DFT results

crystal & symmetry & case & functional & remark & result & lab value \\
\hline
Zr3S3Se2Te & Cm & +1.5% biaxial strain in the (001) plane & r2SCAN+D3(BJ)-ATM & - & elastic strain energy 4.679 meV atom⁻¹; average in-plane stress (tensile positive) 1.942 GPa & - \\
Pb2Sn2ZnTe5 & P3m1, trigonal & - & r2SCAN meta-GGA & - & lowest optical-branch frequency at the BZ center (negative for an imaginary mode) 22.63 cm^-1 & - \\
CsTl2I3 & P-3m1, trigonal & - & DFT-LDA & - & lowest optical-branch frequency at the BZ center (negative for an imaginary mode) 37.81 cm^-1 & - \\
Si & C2/m, monoclinic & +2% uniaxial strain parallel to [100] & PET-OMat-S (machine-learned potential) & - & lattice thermal conductivity (κ_xx + κ_yy + κ_zz)/3 at 300 K 57.34 W/mK; directionally averaged lattice thermal conductivity at 300 K without isotope scattering 59.41 W/mK & unstrained Si (Fd-3m): thermal conductivity 150 W/(m K) (bulk) \\
Sc3CuGaAl2Ge2 & Amm2, orthorhombic & - & HSE06 hybrid DFT & - & N(E) within ~0.2 eV of E_F 0.379 states/eV per atom & - \\
BaRaSe2 & Pmmm, orthorhombic & 3/3 SL & r2SCAN meta-GGA & - & average distance between Ba and its 6 nearest neighbours 3.349 Å & - \\
B2 RhAl & Pm-3m & +2% uniaxial strain along [110] & HSE06 hybrid DFT & without LO-TO splitting & top zone-centre optical mode 296 cm^-1 & - \\
Ta2AgCu & P4mm & - & PET-MAD-S 1.6 (machine-learned potential) & - & lowest optical-branch frequency at the BZ center (negative for an imaginary mode) 114.2 cm^-1 & - \\
full-Heusler MnCo2Al & - & - & HSE06 hybrid DFT & doubtful & lowest optical-branch frequency at the BZ center (negative for an imaginary mode) 181.7 cm^-1 & - \\
MnWV4 & F-43m, cubic & - & r2SCAN meta-GGA & without LO-TO splitting & top zone-centre optical mode 427 cm^-1 & - \\
CsRbS & P4_2/mmc, tetragonal & - & DFT (PBEsol) & - & atomic volume 40 Å³ per atom & - \\
VPdGe & P-62m, hexagonal & - & MACE-MPA-0 (machine-learned potential) & not the ground state; doubtful: it relaxed to a cell whose proportions differ from the given one's by over 8% & atomic volume 15 Å³ per atom & - \\
Li4AuNI2 & Immm & - & DFT (PBEsol) & - & elastic-constant Debye temperature T_D 214.3 K & - \\
Hf2N & I4_1/amd, tetragonal & - & optPBE-vdW & - & N(E) within ~0.2 eV of E_F 0.453 states/eV per atom; relative total energy (P-3m1 phase taken as zero) 26.47 meV atom⁻¹ & - \\
TiSi4C5 & Imm2 & - & HSE06 hybrid DFT & - & calculated bandgap 2.1 eV & - \\
BaCd2AgZn & Fmm2, orthorhombic & - & MACE-MPA-0 (machine-learned potential) & - & atomic volume 27 Å³ per atom & - \\
ordered ZnS0.8Se0.2 & R3m, rhombohedral & - & MACE-MPA-0 (machine-learned potential) & - & lowest optical-branch frequency at the BZ center (negative for an imaginary mode) 43.28 cm^-1 & - \\
NiCu2 & I4/mmm & - & r2SCAN meta-GGA & - & room-temperature resistivity 3 μΩ cm & - \\
MgLaCu2 & R-3m & - & MS-B86bl & - & N(E) within ~0.2 eV of E_F 0.706 states/eV per atom; mean Fermi velocity ⟨v_F⟩ 4.655 10⁵ m/s & - \\
ordered Ta0.5Nb0.5W0.5Mo1.5 & Pm, monoclinic & - & LAK & doubtful: it includes the strain energy of another functional's geometry & E_form -0.1 eV/atom & - \\
wurtzite InP & P63mc & -3% biaxial strain in the (10-10) plane & optB88-vdW & - & atomic volume 26 Å³ per atom & unstrained InP (F-43m): volume 25.41 Å³/atom (diffraction) \\
TiSiC2 & R3m, rhombohedral & - & DFT (PBEsol) & - & C13 102.1 GPa; C33 372.8 GPa; C44 23.44 GPa; Poisson's ratio (Voigt–Reuss–Hill average) 0.349 & - \\
CsRbPdH4 & Pmmm, orthorhombic & - & r2SCAN+SOC & - & atomic volume 23 Å³ per atom & - \\
ordered MgSe0.6Te0.4 & R3m, rhombohedral & - & HSE06 hybrid DFT & - & electron band mass 0.21 mₑ & - \\